Calculated properties

| crystal | symmetry | system | measured | method | remark | result |
|---|---|---|---|---|---|---|
| AsLa$_2$Sb | P4/mmm | - | - | HSE | - | calculated bandgap 0.0 eV |
| potassium sodium platinum hydride KNa$_3$Pt$_2$H$_4$ | P$\bar{4}$m2 | - | - | PET-OMAD-S (machine-learned potential) | - | elastic constant C$_{44}$ 4.49 GPa; ν$_{VRH}$ 0.326; longitudinal wave velocity of the polycrystalline aggregate 2.563 km/s; polycrystalline transverse sound velocity 1.302 km/s; θ$_D$ from the mean sound velocity 164.5 K |
| beta-W-type InNb$_3$ | - | at 6 GPa | InNb3 (Pm-3n) at ambient pressure: volume = 18.64 Å³/atom (diffraction) | r2SCAN+SOC | - | average volume per atom 18 Å³ per atom |
| La-Sn compound LaSn$_2$ | Fd$\bar{3}$m | - | - | PET-OMat-S (machine-learned potential) | without LO-TO splitting | highest phonon wavenumber at q = 0 (without LO–TO splitting) 142 cm-1 |